crystal; space group; case; method; remark; result; expt.
Ir3NiGa2; P-3m1; -; PET-OMat-S (machine-learned potential); -; bulk modulus 229 GPa; -
NaPuCO5; P63/mmc; (11-20) plane strained biaxially by +1.2%; LDA+U; -; net magnetic moment 0.38 μB/atom; -
Sr2LiAuIn4; Amm2; -; PET-OMat-S (machine-learned potential); -; volume 26.9 Å³/atom; -
Pb2HgSTe2; I4/mmm; under 4.5 GPa; PET-OMat-S (machine-learned potential); -; volume 29.1 Å³/atom; -
HgPbS2; P-4m2; -; MACE-MPA-0 (machine-learned potential); -; volume 31.6 Å³/atom; -
wurtzite ZnSe; P63mc; -2.25% strain applied along the [1-100] axis; optB88-vdW; -; volume 23.3 Å³/atom; unstrained ZnSe (P63mc): volume = 22.39 Å³/atom (diffraction)
Co2AgCu; P4mm; -; HSE06 hybrid DFT; doubtful: the cells may be in different spin or electronic states, so their differences needn't come from the stated change; "density of states within about 0.4 eV of the Fermi level 0.329 states/eV per atom; spin polarisation near the Fermi level -33.74 %; largest spin moment on one atom 2.162 μB"; -
Sn2Mg2SeTe3; R-3m; -; PET-OMAD-S (machine-learned potential); -; "elastic constant C44 38.07 GPa; Poisson's ratio (Hill average) 0.267; longitudinal speed of sound in a polycrystal 3.773 km/s; transverse speed of sound in a polycrystal 2.128 km/s; elastic Debye temperature 235.0 K"; -
Mo4SSe3Te4; Cm; -; r2SCAN+rVV10; -; hole mass (harmonic mean over directions) 1.556 m_e; -
InBi; P-6m2; +1% uniaxial strain along [0001]; DFT-LDA; -; mean Fermi velocity 9.303 10⁵ m/s; -
NbV5C4; P4/m; -; HSE06 hybrid DFT; -; density of states within about 0.2 eV of the Fermi level 0.346 states/eV per atom; -
RbYBiH; R3m; -; r2SCAN meta-GGA; -; "elastic constant C33 26.23 GPa; elastic constant C44 5.86 GPa; Poisson's ratio (Hill average) 0.329; longitudinal speed of sound in a polycrystal 2.476 km/s; transverse speed of sound in a polycrystal 1.250 km/s; elastic Debye temperature 124.6 K"; -
C18H4I4N4S4; P-1; -; rVV10; -; formation energy 0.08 eV/atom; -
Ba2LaIrO6; C2/m; -; vdW-DF-cx; -; calculated band gap 0.00 eV; -
VTe2; P63mc; -; r2SCAN+rVV10; -; "density 6.393 g/cm³; mean distance to the nearest neighbour 2.719 Å; lattice constant a 3.668 Å; lattice constant c 13.65 Å; mean distance from the V site to its 6 nearest neighbours 2.719 Å"; -
MgPbHg6Se8; Pm; -; PET-OMat-S (machine-learned potential); -; formation energy -0.33 eV/atom; -